Simulation summary

- Mo2S5Te3W2 (space group P3m1, No. 156), -2.4% axial strain in the [11-20] direction: BEEF-vdW computed band-gap energy 0.23 eV
- BrCl3GaNa (space group Cm, No. 8): r2SCAN computed band-gap energy 4.58 eV
- MoNbS6W (space group P3m1, No. 156), -3% axial strain in the [11-20] direction: HSE06+D3(BJ) computed band-gap energy 0.00 eV
- Sr2HfSnSe6 (space group P4mm): TASK computed band-gap energy 0.00 eV
- Ca2MgPt4Ge3 (space group P-4m2), -3% biaxial strain in the (110) plane, other dimensions held: AM05 computed band-gap energy 0.00 eV
- ZnAuAlTe4 (space group I-4): HSE06 computed band-gap energy 0.00 eV
- BaH5RhSr (space group Imm2, No. 44), -1.2% axial strain in the [100] direction: DD-PBE0 computed band-gap energy 0.96 eV
- MnFe2MgN (space group P4/mmm), +2% biaxial strain in the (001) plane: sX-LDA computed band-gap energy 0.00 eV
- Hf3S5Se3Sn (space group P3m1, No. 156): evGW0@r²SCAN computed band-gap energy 1.41 eV
- Cu2HgS4Si (space group I-42m, No. 121), at 6 gigapascals: HSE06 computed band-gap energy 1.85 eV
- AgGa3La2Pd3Pt (space group Cm, No. 8), -2% equibiaxial strain in (001): r2SCAN (remark: doubtful: it relaxed to a cell whose proportions differ from the given one's by over 8%) computed band-gap energy 0.00 eV
- AsBa2BiZn (space group P21/m, No. 11), -1% equibiaxial strain in (010): mBEEF computed band-gap energy 0.53 eV
- C7H4Br2O (space group P21/m, No. 11), (010) in-plane biaxial strain of +3%, no out-of-plane cell relaxation: r²SCAN+D3(BJ) computed band-gap energy 2.09 eV
- CaPdSi3 (space group Cmmm), on the lattice of CaNiSi3: HSE06 computed band-gap energy 0.00 eV
- ordered NbSn1.5Ge0.5 (space group Fdd2, No. 43), ε = +2.4% along [001], all other strain components zero: PBEsol computed band-gap energy 0.00 eV
- BiCuO8W2 (space group P1, No. 1): PBEsol computed band-gap energy 1.14 eV [lab value: band gap = 1.8 eV (powder, UV-visible absorption)]
- BaNbS3 (space group Pm-3m, No. 221), (001) in-plane biaxial strain of +1.5%, no out-of-plane cell relaxation: PBEsol computed band-gap energy 0.00 eV
- GaNi2Y4Zn (space group R-3m, No. 166): PBEsol+DMFT computed band-gap energy 0.00 eV
- BiNi4SbSn2 (space group I4/mmm, No. 139): HISS computed band-gap energy 0.00 eV
- Ba3O7V2 (space group I4/mmm, No. 139): HSE06 computed band-gap energy 0.00 eV
- C2H6Zn (space group P21/c): GW (G0W0@r²SCAN) computed band-gap energy 6.82 eV
- Cs2H6Pd (space group Fm-3m, No. 225): WC computed band-gap energy 3.56 eV
- ordered Mg0.25Zn0.75Po (space group P-43m, No. 215): HSE06 computed band-gap energy 0.71 eV
- W2Mn4GeSi (space group P4/mmm): BEEF-vdW computed band-gap energy 0.00 eV
- IrO12Y6 (space group R-3, No. 148), +4.5% axial strain in the [0001] direction: LAK computed band-gap energy 1.35 eV
- MoSe6V2 (space group P-6m2, No. 187): SOGGA computed band-gap energy 0.00 eV
- CdCs2GeO4 (space group I-4, No. 82): DD-RSH-CAM computed band-gap energy 5.78 eV
- TaO2 (tantalum dioxide) (space group Fmm2, No. 42): r²SCAN+rVV10 computed band-gap energy 0.00 eV [lab value: TaO2 (P42/mnm): band gap = 0.3 eV (film, spectroscopic ellipsometry)]
- Ca3OSi (space group Imma, No. 74), ε = +1% along [010], all other strain components zero: PBEsol computed band-gap energy 0.00 eV [lab value: unstrained Ca3OSi (Imma): band gap = 0.87 eV (powder, diffuse reflectance)]
- Ag2Ge3 (space group P63/mmc): HSEsol (remark: doubtful: it relaxed to a cell whose proportions differ from the given one's by over 8%) computed band-gap energy 0.00 eV
- PbFBr, sheet, on the lattice of PbFI: PBEsol computed band-gap energy 2.88 eV
- LaO8Ta2Y (space group C2, No. 5), (001) in-plane biaxial strain of +2%, no out-of-plane cell relaxation: HSE06@PBE computed band-gap energy 5.99 eV